trigonal GeSi2C2Sn (space group P3m1, No. 156), neutral Ge_Si center (next to 4 C), 24-atom supercell, referenced to the pure elements by r2SCAN → formation energy 0.65 eV
orthorhombic RbYCdN2 (space group P222, No. 16) by optB88-vdW → average volume per atom 24.6 A^3/atom
tetragonal TaAl(110) (space group P4/mmm, No. 123), d_slab = 9.9 Å by PBEsol → mean nearest-neighbour distance 2.783 angstrom, film thickness t from the outermost nuclear positions 7.983 angstrom, min. internuclear distance 2.745 angstrom
TaNbCo6 (space group P4/mmm) by PBEsol → average volume per atom 11.5 A^3/atom
tetragonal ordered Mg0.5Cd0.5Se (space group I-42d, No. 122), neutral V_Mg center, 32-atom host supercell by PBE (remark: doubtful) → total magnetization of the cell 0.482 μ_B, maximum spin magnetic moment on a single atom 0.036 μ_B
chalcopyrite BeSiN2(110) (space group I-42d, No. 122), d_slab = 5.8 Å by rSCAN → calculated bandgap 3.43 eV
Janus SnSSe, 2D sheet, layer count 3 by r2SCAN (remark: doubtful) → EA 5.07 eV
Sc2Ge2S5 (space group P-3m1) by rev-vdW-DF2 → average volume per atom 20.6 A^3/atom
LiGe (space group I41/amd), (001) surface, 5.7 Å film by PBE (remark: doubtful) → density of electronic states g(E) within roughly 0.2 eV on either side of the Fermi level 0.176 states/eV per atom
trigonal ordered HfSe1.5S0.5 (space group P-3m1, No. 164) by r2SCAN+rVV10 → average volume per atom 24.5 A^3/atom
orthorhombic GeSe, 2D sheet, layer count 3 by LDA → ionization energy 4.78 eV [measured: GeSe (orthorhombic layered, Pnma): ionisation energy = 5.48 eV (XPS)]
tetragonal ZnSe (space group I-4m2, No. 119), (001) biaxial strain, ε∥ = -1% by HSE06@PBE → calculated maximum bandgap in the neighbourhood of the Fermi energy 2.127 eV, calculated highest occupied to lowest unoccupied eigenvalue gap 2.127 eV [measured: unstrained ZnSe (zincblende, F-43m): band gap = 2.67 eV]
D019 Ni3Sn(0001), d_slab = 6.3 Å by r2SCAN (remark: doubtful) → density of electronic states g(E) within roughly 0.2 eV on either side of the Fermi level 0.991 states/eV per atom
B2 NiAl (space group Pm-3m, No. 221) by LDA (remark: doubtful: it includes the strain energy of another functional's geometry) → E_form -0.70 eV per atom [measured: formation enthalpy = -28.3 kcal/mol, or -0.614 eV/atom (CsCl type, 298 K)]
clausthalite (PbSe) by SevenNet-0 (machine-learned potential) → average volume per atom 30.1 A^3/atom [measured: volume = 28.67 Å³/atom (298 K, diffraction)]
trigonal SnC(11-20) (space group P3m1, No. 156), d_slab = 5.3 Å by PBEsol → mean nearest-neighbour distance 1.882 angstrom, film thickness t from the outermost nuclear positions 4.098 angstrom, min. internuclear distance 1.308 angstrom